DFT results

* CsScS₂ (P6₃/mmc), under uniaxial strain of -1.5% in the [11̄00] direction: HSE06 (remark: without LO-TO splitting) highest phonon wavenumber at q = 0 (without LO–TO splitting) 374 cm⁻¹
* scheelite-type YAsO₄: PBEsol (remark: without LO-TO splitting) highest phonon wavenumber at q = 0 (without LO–TO splitting) 801 cm⁻¹; vs measured: YAsO4 (I41/amd): highest zone-centre phonon = 896 cm⁻¹ (Raman)
* Ba2ZrSnO6 (Fm-3m): PBEsol (remark: without LO-TO splitting) highest phonon wavenumber at q = 0 (without LO–TO splitting) 771 cm⁻¹
* Sr₂AuP (R3m): BLYP (remark: without LO-TO splitting) highest phonon wavenumber at q = 0 (without LO–TO splitting) 212 cm⁻¹